Calculated properties

## Ti7C3N4 (space group I4mm), +2% biaxial strain in the (001) plane
PET-OMat-S (machine-learned potential) results
volume: 10.2 Å³ per atom

## ferroelectric orthorhombic zirconia
SevenNet-l3i5 (machine-learned potential) results
volume: 11.8 Å³ per atom
experiment: volume = 11.28 Å³/atom (diffraction)

## YIn4N5 (space group C2/m), on the lattice of YSc4N5
DFT (PBEsol) results
remark: without LO-TO splitting
highest zone-center phonon frequency: 627 cm⁻¹

## Ga8Se5S3 (space group P3m1)
SevenNet-0+D3(BJ) (machine-learned potential) results
volume: 23.6 Å³ per atom

## 2H-silicon carbide (space group P6_3mc), biaxially strained by +2% in the (11-20) plane
MACE-MPA-0 (machine-learned potential) results
lowest optical phonon at the zone centre (negative if imaginary): 257.7 cm⁻¹

## Hf2Si2PI (space group P4mm)
PET-OMAD-S (machine-learned potential) results
volume: 19.6 Å³ per atom

## RuCo2Cu (space group C2/m), +3.6% uniaxial strain along [010], other dimensions held
DFT (PBEsol) results
remark: not the ground state
mean distance to the nearest neighbour: 2.513 Å
shortest distance from Ru to its first shell of neighbours: 2.516 Å
longest distance from Ru to its first shell of neighbours: 2.620 Å

## Ca2CuO2Br2, 2D form, biaxial strain ε_∥ = +1.6%
DFT (PBEsol) results
mean distance to the nearest neighbour: 2.377 Å
height between the outermost atoms: 5.883 Å
shortest distance from Br to its first shell of neighbours: 2.942 Å
longest distance from Br to its first shell of neighbours: 3.083 Å